TiNbSi4 (space group F222) was studied in PBE, where its density ρ equals 4.847 g cm⁻³, its mean nearest-neighbour (NN) spacing equals 2.552 Å, its lattice constant a equals 4.819 Å, its cell length b equals 8.332 Å, its c lattice constant equals 8.639 Å and its mean bond length between the Nb site and its 10 nearest neighbours equals 2.707 Å. When InLi (Fd-3m) is measured, the density is 5.158 g/cm³ (single crystal, 293 K). rhombohedral InLi (space group R3̄m) was studied in PBEsol, where its density ρ equals 4.877 g cm⁻³, its mean nearest-neighbour (NN) spacing equals 3.005 Å, its lattice constant a equals 3.168 Å, its c lattice constant equals 14.31 Å and its mean bond length between the In site and its 12 nearest neighbours equals 3.087 Å. In the lab, Cu (cubic, Fm-3m) at ambient pressure shows a density of 8.93 g/cm³ (298 K). Cu (space group Fm-3m) (at 9 GPa) was studied in PBEsol, where its density ρ equals 9.825 g cm⁻³, its mean nearest-neighbour (NN) spacing equals 2.477 Å and its minimum distance from Cu to any other atom equals 2.477 Å. orthorhombic SnMg₅CaGeO₂ (space group Amm2) was studied in PBEsol, where its density ρ equals 3.860 g cm⁻³, its mean nearest-neighbour (NN) spacing equals 2.321 Å, its lattice constant a equals 4.297 Å, its cell length b equals 8.841 Å, its c lattice constant equals 8.718 Å and its mean bond length between the Mg site and its 2 nearest neighbours equals 2.152 Å. Within LDA, orthorhombic PdNi₃ (space group Pmm2) is found to have a density ρ of 10.41 g cm⁻³, a mean nearest-neighbour (NN) spacing of 2.463 Å, a lattice constant a of 2.549 Å, a cell length b of 4.084 Å, a c lattice constant of 4.330 Å and a mean bond length between the Ni site and its 12 nearest neighbours of 2.514 Å. Within r2SCAN, cubic cesium thallium trichloride (space group Fm3̄m) (+1% uniaxial strain along [110]) is found to have a density ρ of 4.230 g cm⁻³, a mean nearest-neighbour (NN) spacing of 2.906 Å, a shortest Cl–neighbor distance in the first coordination shell of 2.604 Å, a longest Cl bond length in the first coordination shell of 2.980 Å and a mean strain normal to the load axis of -0.379 %. When YCuS2 (Pnma) is measured, a = 13.453, b = 3.981, c = 6.291 Å (diffraction, on the paper's own axes). Within PBE+D3(BJ), orthorhombic YCuS₂ (space group Pnma) is found to have a density ρ of 4.579 g cm⁻³, a mean nearest-neighbour (NN) spacing of 2.381 Å, a lattice constant a of 5.655 Å, a cell length b of 3.884 Å, a c lattice constant of 14.30 Å and a mean bond length between the Y site and its 3 nearest neighbours of 2.662 Å. Within PBEsol, trigonal Li₂ClBr (space group P3m1) is found to have a density ρ of 2.370 g cm⁻³, a mean nearest-neighbour (NN) spacing of 2.405 Å, a lattice constant a of 4.033 Å, a c lattice constant of 6.429 Å and a mean bond length between the Li site and its 4 nearest neighbours of 2.453 Å.